GGA-PBEsol gives tetragonal K2Li2SeTe in P4mm ([110] axis strained uniaxially by +2.4%) a calculated band gap of 2.36 eV. GGA-PBEsol predicts that Ruddlesden-Popper dibarium stannate in I4/mmm has a calculated band gap of 2.75 eV. In experiments on MgTa2O6 (P42/mnm), the optical gap is 4.28 eV (at an unstated temperature, from the absorption edge in transmission, on a single crystal). RS-DDH gives tetragonal magnesium ditantalate (MgTa2O6) in P4_2/mnm ((001) biaxial strain, ε = -3%) a calculated band gap of 5.09 eV. r²SCAN gives orthorhombic Li2SiSSe2 in Imm2 (cell parameters taken from Li2GeSSe2) a calculated band gap of 0.81 eV. M06-SX gives tetragonal Si7C in P-4m2 (remark: doubtful) a calculated band gap of 0.21 eV. evGW0@PBEsol gives trigonal Sc2InN3 in P-3m1 a calculated band gap of 2.28 eV. HSE gives cubic germanous oxide (GeO) in P2_13 a calculated band gap of 3.57 eV. HISS+SOC gives rhombohedral In6GaAlSb8 in R3m a calculated band gap of 0.19 eV.